First-principles data

GaIn3Se3S (Pm, monoclinic), 2D form, 2 layers / HSE06@PBE / theoretical smallest direct gap: 1.878 eV
Cd3SeTe2(100) (I-4m2, tetragonal), 9.0 Å film / HSE06@PBE / theoretical smallest direct gap: 2.007 eV
Sc2SeTe2 (R-3m, rhombohedral), 2D form, 1 layer / LDA (VWN) (remark: doubtful: the gap is so narrow that the bands may be crossed or inverted) / theoretical smallest direct gap: 0.808 eV
LiOH (P4/nmm, tetragonal) / HSE06+D4 / theoretical smallest direct gap: 6.216 eV
BiSb3Te6 (Cm, monoclinic), 2D form, 1 layer / DFT-HSE06 / theoretical smallest direct gap: 1.256 eV [observed: bulk BiSb3Te6 (alloy, R-3m): band gap = 0.17 eV (FTIR absorption edge)]
ordered Mg0.5Zn0.5Te(11-20) (P3m1, trigonal), 4.4 Å film / HSE06@PBE / theoretical smallest direct gap: 3.605 eV
AlGaNP(11-20) (P3m1, trigonal), 7.0 Å film / DFT-PBEsol / theoretical smallest direct gap: 1.080 eV
zinc-blende AlP(110) (F-43m, cubic), 15.6 Å film / TPSS / theoretical smallest direct gap: 1.738 eV [observed: bulk AlP (F-43m): smallest direct gap = 3.6 eV (298 K)]
CuInSSe (Cc), (010) surface, 8.1 Å film / optB88-vdW / theoretical smallest direct gap: 0.638 eV [observed: bulk CuInSSe (alloy, I-42d): band gap = 1.2 eV]
ordered Hf0.5Ti0.5O2(100) (C2/m, monoclinic), 10.3 Å film / DFT-PBEsol / theoretical smallest direct gap: 2.589 eV
Si2CGe(11-20) (P3m1, trigonal), 6.9 Å film / DFT-PBE (remark: doubtful: the gap is so narrow that the bands may be crossed or inverted) / theoretical smallest direct gap: 0.459 eV
BiNaS2 (Fdd2, orthorhombic) / PW91 / theoretical smallest direct gap: 0.999 eV [observed: BiNaS2 (alloy, Fm-3m): band gap = 1.4 eV (nanostructure, optical absorption)]